Simulation summary

At the MACE-MPA-0 (machine-learned potential) level, SnSi11 (P3m1) shows a ΔE_f of 0.06 eV atom⁻¹.

According to HSE06@PBE, beta-bismuth monoiodide has a calculated band gap of 1.13 eV. As measured, BiI (C2/m) has a band gap of 0.12 eV (at 316 K, by angle-resolved photoemission, on a single crystal).

At the DFT (PBE) level, rock-salt CaS (Fm-3m) (+6.75% shear strain between [110] and [001]) shows a mean NN distance of 2.859 Å, a minimum first-shell distance around Ca of 2.859 Å and a longest Ca bond length in the first coordination shell of 2.860 Å.

According to DFT (PBEsol), Al₃CoCu (I4mm) ((001) plane strained biaxially by +2%) has a length of lattice vector a of 2.896 Å, a cell length c of 15.54 Å, a mass per unit volume of 5.186 g cm⁻³, a mean NN distance of 2.496 Å, a minimum first-shell distance around Co of 2.449 Å and a longest Co bond length in the first coordination shell of 2.471 Å.

At the PET-OMAD-S (machine-learned potential) level, C₂VZr (R3̄m) shows a mean atomic volume of 10.6 Å^3/atom.

According to GFN1-xTB (tight binding), GeSi (P3m1) (-1.5% axial strain along [11̄00] at fixed cross-section) has a calculated smallest valence-to-conduction band gap at the same k-point of 1.185 eV.

At the PET-MAD-S 1.6 (machine-learned potential) level, BiCs₂F₆Rb (Fm3̄m) shows a mean atomic volume of 23.5 Å^3/atom. Experiment gives BiCs2F6Rb (Fm-3m) a volume of 22.96 Å³/atom (diffraction).

At the r2SCAN+rVV10 level, WAs₂ (tungsten diarsenide) (I4/mmm) (remark: doubtful: it includes the strain energy of another functional's geometry) shows a ΔE_f of 0.27 eV atom⁻¹.

According to DFT (LDA), InN₃Sc₂ (Immm) has a calculated smallest valence-to-conduction band gap at the same k-point of 1.563 eV.

According to DFT (r2SCAN), Na₆OS₅ (P31m) (remark: without LO-TO splitting) has a highest phonon wavenumber at q = 0 (without LO–TO splitting) of 675 1/cm.

At the DFT (PBEsol) level, FePd (P4/mmm) shows a total magnetic moment per atom of 1.47 μB/atom. Measurements on FePd (alloy, Fm-3m) find a saturation moment per atom of 1.685 μB (magnetic induction).

According to DFT (PBEsol), K2CaC2O6 (R-3m) (+3% uniaxial strain along [1-100]) has a harmonic average of the effective mass of holes over crystal directions of 2.292 m₀, a strain energy of 3.356 meV per atom and a σ (uniaxial, tension positive) of 2.718 GPa.